Crystal & Space group & Method & Remark & Result & observed \\
\hline
A15 Nb3Pb & - & rVV10 & - & cell length a 5.413 Å & a = 5.333 Å (diffraction) \\
K2Mn(SO4)2·2H2O & P-1, no. 2 & optB88-vdW & - & cell length a 6.506 Å; lattice constant b 7.273 Å; length of lattice vector c 10.727 Å; α 72.68 deg; interaxial angle β 74.30 deg; unit-cell parameter γ 70.33 deg & - \\
Ag7PbP3S12 & P21/c, no. 14 & B3LYP & it relaxed far from the starting structure & cell length a 11.175 Å; lattice constant b 10.472 Å; length of lattice vector c 22.582 Å; interaxial angle β 119.89 deg & - \\
Be2(BO3)(OH) & Pbca, no. 61 & DFT (PBE) & - & cell length a 4.459 Å; lattice constant b 9.946 Å; length of lattice vector c 12.282 Å & a = 4.436, b = 9.654, c = 12.347 Å (diffraction, on the paper's own axes) \\
CrS & C2/c & r2SCAN+rVV10 & - & cell length a 3.754 Å; lattice constant b 5.879 Å; length of lattice vector c 6.001 Å; interaxial angle β 99.57 deg & - \\
CeRhIn5 & P4/mmm, no. 123 & revPBE & - & cell length a 4.751 Å; length of lattice vector c 7.634 Å & a = 4.638, c = 7.521 Å (tetragonal HoCoGa5-type, single crystal, 1.9 K, single-crystal neutron diffraction) \\
NaCl-type YS & - & MS2 & - & cell length a 5.512 Å & a = 5.49 Å \\
Ba2BiInSe5 & Cmc21, no. 36 & B3LYP & - & cell length a 4.393 Å; lattice constant b 19.803 Å; length of lattice vector c 13.625 Å & a = 4.328, b = 19.117, c = 13.181 Å (293 K, diffraction, on the paper's own axes) \\
Na2SrGeS4 & R3c, no. 161 & OFR2 & - & cell length a 23.400 Å; length of lattice vector c 6.888 Å & a = 23.543, c = 6.946 Å (296 K, diffraction) \\
1T-PtS2 & - & hybrid DFT (HSE06) & it relaxed far from the starting structure & cell length a 3.528 Å; length of lattice vector c 6.370 Å & a = 3.542, c = 5.043 Å (CdI2 type, single crystal) \\
EuIrGe3 & I4mm, no. 107 & DFT (PBEsol) & - & cell length a 4.385 Å; length of lattice vector c 10.011 Å & a = 4.43, c = 10.041 Å (tetragonal BaNiSn3-type, powder XRD) \\
AlH3 & R-3c, no. 167 & optB88-vdW & - & cell length a 4.461 Å; length of lattice vector c 11.818 Å & a = 4.449, c = 11.804 Å (powder) \\